First-principles data

Compound; Space group; System; Functional; Remark; Result; experimental value
MnFeSi; P-62m; iron-site aluminum (Al_Fe), 16.7% Al-doped; PBEsol+DMFT; -; "largest screened d-shell local moment in the paramagnetic phase 2.723 Bohr magnetons; largest unscreened (instantaneous) d-shell local moment 3.063 Bohr magnetons"; -
BaO3; Aea2; (010) surface, 10.7 Å film; optB88-vdW; -; electron affinity 2.53 eV; -
Ti₂SnO₆ (10-11); P-31m; 12.4 Å thick; HSE06; -; electron affinity 4.44 eV; -
Cs₂GeF₂Cl₄; I4/mmm; germanium-site aluminum (Al_Ge), on 1 of 4 sublattice sites; LDA; -; substitutional energy -1.91 eV; -
HfTiTe₄; Imma; hafnium-site niobium (Nb_Hf), on 1 of 4 sublattice sites; HSE06; -; substitutional energy 1.87 eV; -
CaAgAl₆; P4/mmm; neutral silver antisite on the calcium site (Ag_Ca), 32-atom cell, μ_i = μ_i(pure element); r²SCAN+rVV10; -; defect formation energy 2.98 eV; -
Sb₄O₅Br₂; P2₁/c; antimony-site lead (Pb_Sb) (4-fold site), 12.5% Pb-doped; TASK; -; "computed widest gap in the density of states around E_F 3.484 eV; computed energy separation between the highest filled and lowest empty states 0.000 eV"; undoped Sb4O5Br2 (P21/c): band gap 3.4 eV (powder, UV-vis absorption edge)
SrMgAg₂Ga₂ (10-10); P-3m1; 11.6 Å thick; r2SCAN; -; work function φ 4.16 eV; -
HfZrNb₂Sn₂ (100); I4mm; 8.0 Å thick; r2SCAN; -; "average nearest-neighbor distance 2.869 Å; z_max − z_min of the slab's atomic positions 6.881 Å; closest atom–atom distance 2.739 Å"; -
Nb₂MoCo (110); Fm-3m; 8.8 Å thick; LDA; -; "D(E) averaged from about 0.2 eV below to about 0.2 eV above E_F 1.002 states/eV per atom; spin polarisation of the electronic states near the Fermi level 8.66 %; largest on-site spin moment 0.624 Bohr magnetons"; -
Fe₂CoPtNi₂; P4mm; -; MACE-MPA-0 (machine-learned potential); -; B_0 189 GPa; -
Zr2PdSe6; C2/m; (100) surface, 9.9 Å film; BEEF-vdW; doubtful: it includes the strain energy of another functional's geometry; surface energy γ 0.47 J m⁻²; -
TaMo₃Se₄Te₄; P1; neutral tellurium self-interstitial (Teᵢ), 24-atom supercell; rMS-RPBEl; doubtful: the cells may differ in a second way, such as a distortion that only some of them made, so their differences needn't come from the stated change; D(E) averaged from about 0.4 eV below to about 0.4 eV above E_F 0.242 states/eV per atom; -
Pt6Ni5Si; C2/m; Fe substituting for Ni (site 3 of 3), 1 in 15; PBEsol; -; "spin polarisation of the electronic states near the Fermi level -32.02 %; largest on-site spin moment 3.006 Bohr magnetons"; -
MgPd₈ (100); I4/mmm; 16.5 Å thick; r2SCAN; -; surface energy γ 1.82 J m⁻²; -
CsRb₄Br₅; Immm; rubidium-site barium (Ba_Rb) (site 2 of 2), on 1 of 12 sublattice sites; r2SCAN; -; "unit-cell parameter a 4.987 Å; unit-cell edge length b 7.064 Å; length of lattice vector c 24.95 Å; doped-site bond distance d_avg, averaged over the 6 nearest neighbours 3.272 Å; relative variation of the volume per atom 2.078 %"; -